Computed values

According to DFT-HSE06, Pb2Y in Cmcm ((100)-plane biaxial strain: -1.5%) has a calculated band gap of 0.00 eV. At the r2SCAN+rVV10 level, BiSb3STe5 in R3m shows a hole eff. mass (directional harmonic avg.) of 0.318 m₀. According to DFT-r2SCAN, Al5Mo in P6322 has a B_0 of 134 GPa. At the DFT (LDA) level, Cu3S2 in R32 (fixed Pd3S2 cell) shows a D(E) averaged from about 0.2 eV below to about 0.2 eV above E_F of 1.036 states/eV per atom. According to HISS+SOC, NbP2 in C2/m has a calculated band gap of 0.00 eV. According to HLE16, ScYAs2O8 in I-4m2 has a ⟨ε_∞⟩ of 3.542, a zero-frequency electronic refractive index (directional average) of 1.882 and a birefringence (n_e − n_o) of 0.172. According to DFT-HSE06, Al2PtCu in Cmmm has a calculated band gap of 0.00 eV. At the OFR2 level, GaAl3N3As in Amm2 shows a calculated band gap of 0.00 eV. According to DFT (LDA), MgHfF6 in Fm-3m (remark: doubtful) has a hole eff. mass (directional harmonic avg.) of 3.266 m₀. At the DFT-PBEsol level, KGeP in R3m shows a Debye temperature from elastic wave velocities of 329.1 K. At the BLYP level, AuFeF6 in R-3 ((10-10)-plane biaxial strain: +1.6%) shows a magnetic moment per atom of 0.38 μB per atom. According to r2SCAN+D3(BJ), ZnMg4Se5 in I4/m has an effective mass of electrons of 0.34 m₀. When unstrained Rh3Ti (Pm-3m) is measured, the band gap is 0 eV (a metal, no gap). According to LDA (VWN), Rh3Ti in Pm-3m (uniaxial ε_[111] = +3%, ε_⊥ = 0) has a calculated band gap of 0.00 eV. According to DFT-r2SCAN, Ag2Ru5 in I4/mmm (on the lattice of Ag2Cu5) has a D(E) averaged from about 0.2 eV below to about 0.2 eV above E_F of 0.886 states/eV per atom. According to LAK, zinc-blende GaSb in F-43m has a mean atomic volume of 30.6 Å³/atom. According to DFT-PBEsol, AuSb in I4/mmm has a (ρλ)_ab of 7.662 10⁻¹⁶ Ω m² and a product of resistivity and electron mean free path along the c direction of 6.161 10⁻¹⁶ Ω m². At the DFT-r2SCAN level, Co2CsP2 in I4/mmm (+0.8% [001] uniaxial strain) shows a mean transverse normal strain of -0.124 %. According to PET-OMat-S (machine-learned potential), GaCuTi4N2 in P-6m2 has a mean atomic volume of 12.9 Å³/atom. At the HSE12s+SOC level, AlRu3Ta2 in P4/mmm shows a calculated band gap of 0.00 eV. According to DFT-PBEsol, Ta2Ca3O8 in R-3m has a lowest optical phonon frequency at Γ (imaginary shown as negative) of -83.39 1/cm, a ⟨ε_∞⟩ of 3.692, a zero-frequency electronic refractive index (directional average) of 1.921 and a birefringence (n_e − n_o) of 0.042. According to DFT-PBEsol, SnIn3Ba2 in Cm has a G_Hill of 17.71 GPa, a Hill-averaged Young's modulus of 45.77 GPa, a ν (Hill average) of 0.292, a v_L (polycrystal) of 3.049 km/s, a transverse acoustic velocity v_T in polycrystalline form of 1.653 km/s and a Debye temperature from elastic wave velocities of 173.9 K. At the vdW-DF3-opt1 level, BiInRb2Cl6 in R3 (remark: doubtful: it relaxed to a cell whose proportions differ from the given one's by over 8%) shows a formation enthalpy of -1.55 eV atom⁻¹. At the DFT-HSE06 level, Y2ScInO in P4/mmm (remark: doubtful: it includes the strain energy of another functional's geometry) shows a formation enthalpy of -1.51 eV atom⁻¹. At the DFT-PBEsol level, Mg2SrAs2 in P-3m1 (+4.5% [0001] uniaxial strain) shows a mean atomic volume of 25.3 Å³/atom. Experiment gives Li2O (Fm-3m) a static permittivity of 8.06 (by infrared reflectivity, on a single crystal). According to DFT-PBEsol, Li2O in Fm-3m (+2.4% biaxial strain in the (110) plane) has a static dielectric constant ε_0 of 8.1. According to HSEsol+SOC, AlLi2CaS4 in I-42m has a D(E) averaged from about 0.2 eV below to about 0.2 eV above E_F of 0.644 states/eV per atom. At the DFT-HSE06 level, Ga3Os in P42/mnm shows a calculated minimum vertical band gap of 1.514 eV. At the DFT (LDA) level, Sn3SSe3Te2 in P3m1 (fixed Zr3SSe3Te2 cell) shows a calculated band gap of 0.00 eV. At the r2SCAN+rVV10 level, BS in Fmm2 shows a formation enthalpy of -0.53 eV atom⁻¹. At the DFT-HSE06 level, Ni3Ru3W2MoNb3 in P-1 shows a D(E) averaged from about 0.4 eV below to about 0.4 eV above E_F of 0.565 states/eV per atom and a ΔE_mix vs. Pmmm NbMoRuNi and Pmmm NbWRuNi of -2.050 meV/atom. In experiments on unstrained PdMn (P4/mmm), the ordered moment is 4.4 μB (for Mn, neutron diffraction). According to rev-vdW-DF2, CsCl-type PdMn ((001)-plane biaxial strain: -1.2%) (remark: not the ground state) has a D(E) averaged from about 0.2 eV below to about 0.2 eV above E_F of 0.571 states/eV per atom, a degree of spin polarisation around E_F of -54.34 % and a largest atomic spin magnetic moment of 3.911 μB. At the DFT-PBEsol level, Ga2ZnLu in P4/mmm shows a formation enthalpy of -0.48 eV atom⁻¹.